First-principles data

formula & symmetry & system & theory & remark & result & experiment \\
\hline
V2H & C222 & on the lattice of Ta2H & SCAN & - & computed band gap 0.00 eV & unstrained VH0.5 (alloy): band gap 0 eV (a metal, no gap) \\
VCo3Al2 & P4/mmm & +1.2% uniaxial strain along [001] & DFT (PBEsol) & without LO-TO splitting & highest zone-center phonon 368 cm-1 & - \\
IrGaS & #31 & - & DFT (PBEsol) & - & hole mass (harmonic mean over directions) 0.306 m_e; shear modulus (Hill average) 90.31 GPa; Young's modulus (Hill average) 226.1 GPa; Poisson's ratio (Hill average) 0.252; longitudinal speed of sound in a polycrystal 5.166 km/s & - \\
SrPtAl3 & I4mm & - & r2SCAN meta-GGA & - & lattice constant a 4.353 Å; lattice constant c 10.95 Å; density 5.821 g/cm³; mean distance to the nearest neighbour 2.670 Å & - \\
Nb$_2$Ti$_2$CN$_3$ & #10 & on the lattice of Nb2Mo2CN3 & AM05 & - & density of states within about 0.2 eV of the Fermi level 0.491 states/eV per atom & - \\
Pd$_5$In & #123 & - & HSE06 hybrid DFT & - & density of states within about 0.2 eV of the Fermi level 0.709 states/eV per atom & - \\
CaCoGeSi2 & I4mm & - & RPA@r2SCAN & - & formation energy -0.33 eV/atom & - \\
HgSnSe & #67 & at 6 GPa & DFT-LDA & - & density of states within about 0.2 eV of the Fermi level 0.145 states/eV per atom & - \\
Nb$_5$Re & #123 & - & WC & - & density of states within about 0.4 eV of the Fermi level 0.924 states/eV per atom & - \\
MoN & P63/mmc & -2.4% biaxial strain in the (10-10) plane & LAK & - & density of states within about 0.2 eV of the Fermi level 0.349 states/eV per atom & - \\
CoCu$_2$Al & #47 & - & DFT-LDA & - & density of states within about 0.2 eV of the Fermi level 0.499 states/eV per atom; mean Fermi velocity 3.483 10⁵ m/s & - \\
Rb$_2$K$_2$Na$_4$Se$_3$S & #107 & - & r2SCAN+D4 & - & electron effective mass 0.28 m_e & - \\
MgO & Fm-3m & +2.4% biaxial strain in the (110) plane & DD-r2SCANH & - & computed smallest direct gap 7.906 eV & unstrained MgO (rock-salt, Fm-3m): band gap 7.8 eV (approximate) \\
In2Al2NSb3 & P3m1 & - & PET-MAD-S 1.6 (machine-learned potential) & - & volume 27.0 Å³/atom & - \\
NbNiGe & #129 & - & r2SCAN meta-GGA & - & resistivity at 300 K 33.4 μΩ cm & - \\
CsNaOsO$_4$ & #82 & - & DFT (PBEsol) & doubtful & static dielectric constant 4.9 & - \\
CaCo2SiSb & I4mm & -1.2% biaxial strain in the (001) plane & MACE-MPA-0 (machine-learned potential) & - & energy relative to the unstrained cell 2.129 meV/atom; mean in-plane stress, positive in tension -1.706 GPa & - \\
AgSbF$_6$ & #148 & at 3 GPa & PET-MAD-S 1.6 (machine-learned potential) & - & volume 13.9 Å³/atom & AgSbF6 (Ia-3) at ambient pressure: volume 14.70 Å³/atom (diffraction) \\
Au$_2$Sc$_2$SeS$_3$ & #8 & - & WC & - & computed band gap 1.42 eV & - \\
RhTaO$_4$ & #109 & - & DD-RSH-CAM+SOC & - & computed smallest direct gap 3.645 eV & - \\
SrPb$_3$O$_4$ & #6 & - & HSE06 hybrid DFT & doubtful: it includes the strain energy of another functional's geometry & energy of mixing from PbO and SrO in the Pbcm structure 30.44 meV/atom & - \\
FeNi5 & P-6m2 & - & DFT-LDA & - & density of states within about 0.2 eV of the Fermi level 1.525 states/eV per atom; spin polarisation near the Fermi level -59.97 %; largest spin moment on one atom 2.005 μB & - \\
Ca2HfS4 & I4/mmm & - & DFT-LDA & - & formation energy -1.89 eV/atom & - \\
La$_3$ZnN & #123 & - & r2SCAN meta-GGA & - & volume 24.5 Å³/atom & - \\
Ga2Al2PSb3 & R3m & - & r2SCAN meta-GGA & without LO-TO splitting & highest zone-center phonon 423 cm-1 & - \\
AuPd$_2$Sn & #119 & on the lattice of AuAg2Sn & DFT (PBEsol) & - & resistivity times mean free path, ρλ (in the basal plane) 8.896 10⁻¹⁶ Ω m²; resistivity times mean free path, ρλ (along c) 9.309 10⁻¹⁶ Ω m² & - \\
Li4CuNBrCl & Imm2 & - & DFT (PBEsol) & - & volume 16.1 Å³/atom & - \\
AgZnNO4 & I-4 & - & DFT (PBEsol) & - & formation energy -0.37 eV/atom & - \\
NaInSiF$_6$ & #149 & - & PET-MAD-S 1.6 (machine-learned potential) & - & elastic constant C44 8.79 GPa; Poisson's ratio (Hill average) 0.390; longitudinal speed of sound in a polycrystal 3.459 km/s; transverse speed of sound in a polycrystal 1.472 km/s; elastic Debye temperature 195.9 K & - \\
C2INO & P-1 & - & r2SCAN+D3(BJ)-ATM & - & formation energy 0.04 eV/atom & - \\
BaPb$_3$Te$_4$ & #65 & - & r2SCAN meta-GGA & - & formation energy -0.89 eV/atom & - \\
Ga$_5$P$_3$As$_2$ & #8 & - & DFT-LDA & - & electron effective mass 0.07 m_e & - \\